Computed values

formula  space group  case  method  average volume per atom [Å³/atom]  experimental value
cubic Laves phase LaAl2  -  -  r²SCAN  22.4  -
Sr5Bi2Te2S6  P-3m1, no. 164  -  r²SCAN+rVV10  28.9  -
SiC4H8Br4  P21/m, no. 11  -  r²SCAN  20.3  -
Au2O3  Fdd2, no. 43  -  r²SCAN  13.2  volume = 12.95 Å³/atom (diffraction)
Zn2GaCr3Se8  R-3m, no. 166  -  HSE  21.2  -
In2BiAs  I-42d, no. 122  -  r²SCAN  33.1  -
ordered Ba0.8Sr0.2O  R-3m, no. 166  -  r²SCAN  20.4  -
Rb2MnSn3O8  R3m  -  HSE  17.2  -
Na3VO4  Pmn21  no spin  r²SCAN+U+rVV10  14.5  -
Ta2O5  C2, no. 5  -  r²SCAN  11.2  Ta2O5 (Pmmm): volume = 12.73 Å³/atom (diffraction)
LuWO4  P2/c  -  r²SCAN+U  11.8  -
ordered FeGa0.2Al0.8  P4/mmm, no. 123  NM calculation  r²SCAN  11.5  -
Rb2Rh3Te6  C2/m, no. 12  -  rev-vdW-DF2  31.3  -
NbAu8  I4/mmm, no. 139  -  r²SCAN  17.8  -
CaNi3Ga2  P63/mmc  -  r²SCAN  15.4  -
NbVO4  P21/c, no. 14  -  r²SCAN+U  10.8  -
NbCrGe  P-62m  no spin  r²SCAN  14.6  -
VFeCoGe  F-43m, no. 216  -  r²SCAN  11.7  -
chondrodite (Mg5Si2O8F2)  -  -  r²SCAN+rVV10  10.4  volume = 10.29 Å³/atom (296 K, diffraction)
BaAg2In5  Immm, no. 71  -  r²SCAN  26.0  -
Mn6FeCo5  Immm, no. 71  -  r²SCAN  11.8  -
AgAlGeTe4  I-4, no. 82  -  r²SCAN  31.8  -
Co2GeP  Pmn21, no. 31  -  r²SCAN  12.0  -
NiCrTiS4  Cm, no. 8  -  r²SCANh  16.7  -